Simulation summary

Within PBE, ordered PbS0.75Se0.125Te0.125 (R-3m) (under uniaxial strain of -0.5% in the [0001] direction) is found to have an E_strain of 0.118 meV/atom and a uniaxial stress (tension positive) of -0.246 GPa.
Within r2SCAN, Cd2TiSiO6 (Fm-3m) (remark: doubtful: it includes the strain energy of another functional's geometry) is found to have a ΔHf of -2.26 eV atom⁻¹.
Cr2Te3 (R-3) (-1% biaxial strain in the (11-20) plane) was studied in PBEsol, where its magnetic moment equals 1.21 Bohr magnetons per atom. Measurements on unstrained Cr2Te3 (P-31c) find a net moment of 0.8 μB/atom (from magnetisation measurements).
RuFe (Cmmm) (under an applied pressure of 12 GPa) was studied in PBE, where its density of states within about 0.2 eV of the Fermi energy equals 1.288 states/eV per atom, its ⟨vF⟩ equals 3.839 10⁵ m/s, its spin polarization ratio near the Fermi energy equals -2.66 % and its largest atomic spin magnetic moment equals 2.497 Bohr magnetons.
TaSiC2 (R3m) was studied in PW91, where its density of states within about 0.2 eV of the Fermi energy equals 0.393 states/eV per atom and its ⟨vF⟩ equals 3.625 10⁵ m/s.
Within PBEsol, a nanosheet of CdMnCl4 (under an in-plane biaxial strain of +1.2%) is found to have a magnetic moment of 0.83 Bohr magnetons per atom.
Within LDA+SOC, HfNb2CN2 (P3m1) is found to have a density of states within about 0.2 eV of the Fermi energy of 0.430 states/eV per atom.
Al3P2As (P3m1) was studied in PBE, where its elastic constant C33 equals 154.3 GPa, its elastic constant C44 equals 39.33 GPa, its VRH Poisson's ratio equals 0.258, its Vickers hardness (empirical model) equals 6.730 GPa, its longitudinal acoustic velocity (polycrystalline average) equals 7.018 km/s and its isotropic aggregate VS equals 4.007 km/s.
ordered InTe0.5S0.5 (Cm) was studied in LDA (remark: doubtful: it includes the strain energy of another functional's geometry), where its ΔHf equals -0.36 eV atom⁻¹.
InGa3AlPAs4 (Cm) was studied in PBEsol, where its atomic volume equals 23.2 Å³/atom.
Al3PAsSb (P3m1) was studied in PBEsol+D3, where its atomic volume equals 24.0 Å³/atom.
Within PBE, FeCoNi2 (Pmm2) is found to have a density of states within about 0.2 eV of the Fermi energy of 0.711 states/eV per atom, a spin polarization ratio near the Fermi energy of -56.85 % and a largest atomic spin magnetic moment of 2.753 Bohr magnetons.
vacancy-ordered double perovskite Rb2HfCl6 (Fm-3m) was studied in PBEsol, where its bulk modulus equals 15 GPa.
CrPCl (P3m1) (constrained to the CrAsCl lattice) was studied in rev-vdW-DF2, where its avg. NN distance rNN equals 2.333 Å and its mean bond length between the P site and its 3 nearest neighbours equals 2.242 Å.
Within PBEsol, PdNiSi4 (R-3m) is found to have an atomic volume of 14.5 Å³/atom.
Within PET-OMAD-S (machine-learned potential), Ba2LaNbO6 (C2/m) (-1.2% equibiaxial strain in (001)) (remark: without LO-TO splitting) is found to have a highest optical phonon frequency at Γ of 729 1/cm.